DFT results

Crystal & Symmetry & Method & Result & observed \\
\hline
Pb$_3$WO$_6$ & R3, No. 146 & HSE & calculated minimum direct band gap 3.31 eV & - \\
NiS & Fm-3m, No. 225 & r2SCAN+rVV10 & maximum atomic magnetic moment μ$_{max}$ 1.22 Bohr magnetons; saturation magnetic polarisation J$_s$ 0.00 T; Fermi-level spin polarization magnitude 0.0 %; magnetic energy difference ΔE = E$_{other}$ − E$_{FM}$ (lowest-energy other order) -248.7 meV per magnetic atom & NiS (NiAs type, P63/mmc): ordered moment = 1.7 μB (for Ni, low-temperature phase, approximate) \\
Cu2SiO4 & I41/amd & r²SCAN & spin polarisation of the current along its most favourable direction 0.0 %; maximum altermagnetic spin splitting 0.00 eV; avg. altermagnetic splitting ΔE$_{avg}$ 0.000 eV; energy of the lowest non-altermagnetic order relative to the lowest altermagnetic order -8.0 meV per magnetic atom & - \\
Al$_2$CrI$_2$Cl$_8$ & C2/m, No. 12 & r2SCAN+U & volume per atom 34.1 Å^3/atom & - \\
KLiS & P4/nmm, No. 129 & r²SCAN & calculated minimum direct band gap 3.76 eV & - \\
TiMnCuBe$_3$ & R3m, No. 160 & r²SCAN & net magnetic moment μ 0.33 μB per atom & - \\
Nd$_3$(OH)$_9$·4H$_2$O & P2$_1$/m, No. 11 & r2SCAN+rVV10 & crystallographic density D$_x$ 3.92 g/cm³; ΔE vs. competing phases 10 meV/atom & - \\
CsSrMn$_2$Sb$_4$ & P4mm, No. 99 & r²SCAN & enthalpy of formation -0.58 eV/atom & - \\
YCu4Au & F-43m & r²SCAN & net magnetic moment μ 0.00 μB per atom & - \\
NaFeCr$_2$O$_8$ & C2/m, No. 12 & r2SCAN+U & net magnetic moment μ 0.00 μB per atom & - \\
Rb$_3$TiS$_3$Br & P6$_3$, No. 173 & r2SCAN+rVV10 & calculated band gap E$_g$ 1.13 eV & - \\
Mn$_4$BeB$_3$ & Pm, No. 6 & r²SCAN & enthalpy of formation -0.34 eV/atom & - \\
NaMn$_2$HS$_2$ & I4mm, No. 107 & r²SCAN & enthalpy of formation -0.83 eV/atom & - \\
B-Ta2O5 & C2/c & r²SCAN & crystallographic density D$_x$ 8.75 g/cm³; ΔE vs. competing phases -111 meV/atom; cohesive energy 7.35 eV/atom & Ta2O5 (phase not stated): density = 8.02 g/cm³, cohesive energy = 7.16 eV per atom (atomization enthalpy at 298 K, from measured heats, thermochemical cycle) \\
InS & R-3m, No. 166 & r2SCAN+rVV10 & volume per atom 23.4 Å^3/atom & InS (Pnnm): volume = 23.29 Å³/atom (diffraction) \\
TlNi$_2$Se$_3$ & P-3m1, No. 164 & GGA-PBE & volume per atom 22.2 Å^3/atom & - \\